Calculated properties

## Al2Ga2As3Sb region 0.65 µm thick with a doping level of 1 × 10¹⁵ cm⁻³
VASP (mBJ) results
breakdown voltage: 25.6 V
log10 of the tunneling current at the breakdown voltage: -18.4 A/cm²
electron ionization threshold Eth: 2.75 eV
electron drift velocity at breakdown: 0.476 10⁷ cm/s

## BaInGeH [P6_3mc, hexagonal]
r²SCAN+rVV10 results
magnetic moment per atom: 0.00 μB per atom

## LaLuSeS2 [Pnma, orthorhombic]
DFT (r2SCAN) results
magnetic moment per atom: 0.00 μB per atom

## defect chalcopyrite ZnGa2S4, (101) facet
r²SCAN+rVV10 results
remark: may be polar
E_surf: 0.73 J/m²

## intermetallic PaAl4 [Cmmm, orthorhombic]
DFT (r2SCAN) results
formation enthalpy: -0.17 eV atom⁻¹

## Cu2Hg3Cl8 (copper mercury chloride) [R-3m, rhombohedral]
hybrid DFT (HSE06) results
calculated Eg: 1.85 eV

## BiO2 (bismuth oxide) [C2/c, monoclinic]
hybrid DFT (HSE06) results
calculated direct gap Eg^dir: 2.40 eV
observed: band gap = 2.0 eV (powder)

## Co2MnGe [Fm-3m], (210) surface
RPBE results
energy of carbon adsorption with the revised Perdew–Burke–Ernzerhof (RPBE) functional: 0.66 eV

## HfPdGe (hafnium palladium germanide) [Pnma, orthorhombic], (210) facet
PET-MAD, on a structure that it relaxed and DFT didn't results
MLIP adsorption energy E_ads of H at the MLIP-relaxed geometry: -0.48 eV
CO adsorption energy from relaxation with a machine-learned potential: -1.65 eV
ΔE_ads(H) − ΔE_ads(CO) (MLIP energies, MLIP-relaxed geometry): 1.17 eV

## NbN on 1.4 nm HfO2 and 0.7 nm SiO2, cap plane with 1 Sc, oxygen plane with 3 N, contact plane with 4 W, second plane with 4 C
PBEsol interface line-up with HSE06 oxide band edges results
effective metal work function: 4.54 eV

## Al2O3: the α-Al2O3(0001) surface with 1 Cl, 1 F and 2 H added, and 1 O removed, structure a8e102
DFT (r2SCAN) results
energy change from the start: -1.47 eV

## intermetallic LiCa [Pm-3m, cubic]
r²SCAN, for its lowest face results
surface energy: 0.50 J/m²
work function: 3.03 eV

## SrMnF6 (strontium manganese fluoride) [R-3m, rhombohedral]
DFT (r2SCAN) results
atomic volume: 12.4 A^3/atom

## Be9Te6Se2Br2 [Pmm2, orthorhombic], (001) facet
HSE06, with the vacuum from r²SCAN+rVV10 results
ionisation potential at the HSE06 level: 5.77 eV
electron affinity (EA) from the HSE06 hybrid functional: 3.24 eV

## V3AsN [Cmcm, orthorhombic], compare: mixture
DFT (LDA) results
volume V calculated within the local density approximation (LDA): 11.29 A^3/atom
E_f (LDA): -0.971 eV atom⁻¹
largest atomic magnetic moment in the local density approximation: 0.00 Bohr magnetons

## MgI2 (magnesium iodide) [P-3m1, trigonal], (01-11) facet
r²SCAN+rVV10 results
remark: perhaps lowered by a distortion
E_surf: 0.03 J/m²

## Tl2AlTeI3 [P-1, triclinic], (010) facet
r²SCAN+rVV10 results
semilocal electron affinity χ = E_vac − EC: 3.22 eV
semilocal IP: 5.26 eV

## lanarkite (Pb2O(SO4))
DFT (r2SCAN) results
atomic volume: 15.7 A^3/atom
observed: volume = 15.61 Å³/atom (diffraction)

## intermetallic Hf2Bi [C2/m, monoclinic], treated as non-magnetic
r²SCAN+rVV10 results
atomic volume: 23.4 A^3/atom

## SnP2O6 [C2, monoclinic]
r²SCAN+rVV10 results
calculated Eg: 3.93 eV

## NaLi2BiCl6 (sodium lithium bismuth chloride) [R-3, rhombohedral]
r²SCAN+rVV10 results
magnetic moment per atom: 0.00 μB per atom

## 3C-AlGaN2 (thickness 5 µm, doping 1.8e16 cm⁻³)
Band-to-band tunnelling model with HSE06 gap and PBE momentum matrix elements results
log10 of the tunneling current at the breakdown voltage: -14.5 A/cm²

## Li4In2O5 [Cmmm]
hybrid DFT (HSE06) results
calculated Eg: 3.06 eV

## Si: silicon with 1 F and 1 Sn added, and 3 Si removed, in charge state −1, structure 2808a6
DFT (r2SCAN) results
energy change from the start: -1.18 eV